Simulation summary

SnHf2SiO8 [#119], biaxially strained by +1% in the (001) plane by GGA-PBEsol → cell volume per atom 12.1 Å³ per atom
HfN [P63/mmc] by GGA-PBEsol (remark: doubtful) → heat of formation -1.92 eV per atom [measured: HfN (cubic, Fm-3m): formation enthalpy = -373.6 kJ/mol, or -1.936 eV/atom (298 K)]
Sn2PbSi [R3m], +1% uniaxial strain along [0001] by r²SCAN → lattice parameter a 4.514 Å, unit cell dimension c 22.38 Å, crystal density 5.962 g/cm³, mean nearest-neighbor separation 2.694 Å, minimum first-shell distance around Pb 2.744 Å, longest Pb bond length in the first coordination shell 2.939 Å
ZrTiSi4 [Amm2], -3.6% biaxial strain in the (100) plane by SCAN → density of states within about 0.2 eV of the Fermi energy 0.213 states/eV per atom
SnPb4SeTe4 [#160] by PET-OMat-S (machine-learned potential) → heat of formation -0.41 eV per atom
AlGaIn2S6 [#8] by MACE-MPA-0+D3(BJ) (machine-learned potential) → lowest q = 0 optical phonon frequency ν_opt (minus sign if imaginary) 45.01 1/cm
HfSiC2 [#160] by SevenNet-l3i5 (machine-learned potential) (remark: doubtful: the cell is unstable against strain in DFT) → elastic stiffness constant C44 35.90 GPa, Poisson's ratio (Hill) 0.339
SbGa2As3 [#156] by GGA-PBEsol → heat of formation -0.02 eV per atom
NbLaPb2O6 [#25], under uniaxial strain of -2% in the [001] direction by GGA-PBEsol → lattice parameter a 3.977 Å, unit-cell edge length b 7.981 Å, unit cell dimension c 5.344 Å, crystal density 7.266 g/cm³, mean nearest-neighbor separation 2.078 Å, minimum first-shell distance around Pb 2.300 Å
PbZnSTe [P4/mmm] by LDA+SOC → density of states within about 0.2 eV of the Fermi energy 0.376 states/eV per atom, mean Fermi velocity ⟨vF⟩ 5.152 10⁵ m/s
Zr2LaKSe6 [#123], pressurized to 6 GPa by r²SCAN → cell volume per atom 26.3 Å³ per atom
MgZnF4 [Cmmm] by LDA → cell volume per atom 10.8 Å³ per atom
InAgNi [#156] by LAK (remark: doubtful: it includes the strain energy of another functional's geometry) → heat of formation 0.16 eV per atom
GeSc2Se2Te2 [#160], biaxially strained by +1% in the (0001) plane by rVV10 → cell volume per atom 27.6 Å³ per atom
alpha-quartz silicon dioxide [#154] by TPSS (remark: doubtful: it includes the strain energy of another functional's geometry) → heat of formation -2.88 eV per atom [measured: formation enthalpy = -910.9 kJ/mol, or -3.147 eV/atom (298 K, Kubaschewski thermochemical tables)]
GaInSb2 [#156] by r²SCAN (remark: doubtful: it includes the strain energy of another functional's geometry) → heat of formation -0.21 eV per atom
Al2AsPO8 [#82], biaxially strained by +1.2% in the (001) plane by GGA-PBEsol → lattice parameter a 7.270 Å, unit cell dimension c 14.88 Å, crystal density 2.431 g/cm³, mean nearest-neighbor separation 1.636 Å, minimum first-shell distance around P 1.534 Å, longest P bond length in the first coordination shell 1.535 Å
β-manganese dioxide [#136] by GGA-PBEsol (remark: not the ground state) → crystal density 5.242 g/cm³, mean nearest-neighbor separation 1.871 Å, lattice parameter a 4.400 Å, unit cell dimension c 2.845 Å, average distance from the Mn site to its 6 nearest neighbors 1.879 Å [measured: density = 5.03 g/cm³ (β), a = 4.39, c = 2.87 Å (pyrolusite (β, rutile type))]
Pb3GeSi2N8 [Pm] by PET-MAD-S 1.6 (machine-learned potential) (remark: without LO-TO splitting) → highest phonon wavenumber at q = 0 (without LO–TO splitting) 940 1/cm
InNaS2 [#166], at the lattice parameters of NaBiS2 by HSE06@PBE → calculated smallest valence-to-conduction band gap at the same k-point 2.407 eV
Ge2HfZrO6 [#160], pressurized to 6 GPa by HSE06@PBE → calculated smallest valence-to-conduction band gap at the same k-point 4.857 eV
In2YKSb2 [#25], pressurized to 3 GPa by r²SCAN (remark: doubtful) → density of states within about 0.2 eV of the Fermi energy 0.221 states/eV per atom
TiHfBiNaO6 [#216] by GGA-PBEsol → lattice parameter a 7.917 Å, crystal density 7.418 g/cm³, mean nearest-neighbor separation 2.113 Å
cristobalite-type boron phosphate [#82] by GGA-PBEsol → cell volume per atom 10.7 Å³ per atom [measured: volume = 10.38 Å³/atom (diffraction)]